BiTeCl (space group No. 186), isolated sheet, 2 layers thick / r2SCAN+D3(BJ) (remark: doubtful) / EA: 5.76 eV
NbP (100) (space group No. 109), t_film = 6.7 Å / optB88-vdW (remark: doubtful: it includes the strain energy of another functional's geometry) / surface energy per unit area: 2.73 J/m2
CdHgZnTe3 (010) (space group No. 44), t_film = 9.0 Å / GLLB-SC / theoretical Eg^dir: 1.943 eV
Ni2GeSi (space group No. 31) / PET-OMat-S (machine-learned potential) / atomic volume: 12.9 Å³/atom
Sn5S3Se7 (space group No. 8) / PBE+D3(BJ) / lattice parameter a: 23.03 Å / b-axis length: 3.793 Å / lattice parameter c: 8.855 Å / ρ: 5.560 g/cm3 / average nearest-neighbor distance: 2.657 Å / β (conventional cell): 106.4 °
pyrite-type RuS2, neutral S-on-Ru antisite (S_Ru), supercell size: 24 atoms / r²SCAN / average outward displacement of the defect's nearest neighbors: 0.155 Å / largest host-atom relaxation distance: 0.160 Å
Li12Cl9IBr2 (space group No. 12) / MACE-MPA-0 (machine-learned potential) / K0: 31 GPa
SiO2 (100) (space group No. 4), t_film = 13.0 Å / r2SCAN+D3(BJ) / EA: 4.53 eV [experimental value: SiO2 (amorphous): electron affinity 0.9 eV (298 K)]
K3RbSeS4 (space group No. 160) / GGA-PBE / me*: 1.98 m₀
Sr3ZrHfSnO9 (space group No. 38) / GGA-PBEsol (remark: doubtful) / harmonic mean of the directional hole effective masses: 1.165 m₀
Ni2Ge (space group P63/mmc), (11-20) surface, 4.0 Å film / PW91 / density of states within about 0.2 eV of the Fermi energy: 1.061 states/eV per atom
HfZrO4 (010) (space group No. 11), t_film = 3.6 Å / GGA-PBE / ionisation energy: 6.08 eV
HfTiO4 (space group C2/m) / MACE-MPA-0 (machine-learned potential) / atomic volume: 13.0 Å³/atom
Sr2ZrRuO6 (space group No. 87), F atom occupying an O lattice site (F_O) (4-fold site), 16.7% F-doped / GGA-PBEsol / density of states within about 0.4 eV of the Fermi energy: 0.365 states/eV per atom / spin polarization near the Fermi level: -53.34 % / total spin moment ms of the cell: 0.999 Bohr magnetons / max. atomic spin moment ms: 0.743 Bohr magnetons
AuAg4In3 (space group No. 187), Cd atom occupying an In lattice site (Cd_In) (next to 12 In), site fraction 1/12 / r2SCAN+SOC (remark: doubtful: it includes the strain energy of another functional's geometry) / substitutional energy: -0.01 eV
Ti8C5 (space group No. 166), Se atom occupying a C lattice site (Se_C) (site 3 of 3), site fraction 1/10 / r²SCAN / lattice parameter a: 6.187 Å / lattice parameter c: 15.56 Å / mean dopant–neighbour distance over the 6 closest atoms: 2.458 Å / lattice volume change on a per-atom basis: 6.727 %
CuPt-ordered Ga2PAs (11-20) (space group No. 160), t_film = 8.0 Å / GGA-PBE / theoretical band gap Eg: 1.18 eV [experimental value: bulk Ga2PAs (alloy, F-43m): band gap 2.0 eV (300 K)]
MgCdTe2 (space group No. 115), Se atom occupying a Te lattice site (Se_Te), site fraction 1/16 / GLLB-SC / theoretical widest band gap in the vicinity of the Fermi level: 2.486 eV / theoretical energy separation between the highest filled and lowest empty states: 2.486 eV
CdMgO2 (space group R-3m) / MACE-MPA-0 (machine-learned potential) / formation enthalpy: -1.95 eV/atom
Ga4Te2SeS (space group No. 156), Cl atom occupying a S lattice site (Cl_S), site fraction 1/4 / SevenNet-l3i5+D3(BJ) (machine-learned potential) / substitutional energy: -0.18 eV
WMo3STe7 (space group No. 6), Cl atom occupying a S lattice site (Cl_S), site fraction 1/4 / PBE+D3(BJ) / density of states within about 0.4 eV of the Fermi energy: 0.342 states/eV per atom
1T-TiSe2 (space group P-3m1), sheet, 3 layers / LDA / cleaving energy: 0.33 J/m2
Nb2WMo (space group P2/m) / LDA / density of states within about 0.4 eV of the Fermi energy: 0.686 states/eV per atom
Hf3Ge2 (space group No. 127) / GGA-PBE / density of states within about 0.2 eV of the Fermi energy: 0.646 states/eV per atom